Simulation summary

According to DFT-PBEsol, NdPt3 (space group No. 221) has a volume of 17.7 Å³/atom. As measured, it has a volume of 16.72 Å³/atom (diffraction).